ordered Cs0.5K0.5Cl0.5I0.5 in P4/mmm
functional: DFT (PBE)
theoretical band gap: 3.9 eV

HInO2 in Pmn21
functional: PBE0@PBE
theoretical band gap: 4.2 eV
measured: optical gap = 3.7 eV (at an unstated temperature, by diffuse reflectance, on a powder)

zinc-blende Si0.5Ge0.5
functional: HSE06 hybrid DFT
theoretical band gap: 1.2 eV
measured: Si0.5Ge0.5 (alloy, amorphous): optical gap = 1.43 eV (film, hydrogenated a-Si,Ge:H, about 50 at.% Ge, magnetron sputtered, Tauc plot)

wurtzite ZnO, (10-10) slab, 8.4 Å film
functional: HSE06@PBE
theoretical band gap: 2.7 eV
measured: bulk ZnO (wurtzite, P63mc): band gap = 3.4 eV (300 K)

ordered Sn0.25Ge0.125Si0.625 in Cm
functional: DFT (PBEsol)
theoretical band gap: 0.0 eV

WIrO4 in Cmmm, (010) slab, 13.3 Å film
functional: DFT (PBE)
theoretical band gap: 0.0 eV

MgO in Fm-3m, (110) slab, 7.5 Å film
functional: HSE06@PBE
theoretical band gap: 3.5 eV
measured: bulk MgO (rock-salt, Fm-3m): band gap = 7.8 eV (approximate)

NaCuCl2 in P3m1
functional: DFT (PBE)
theoretical band gap: 1.0 eV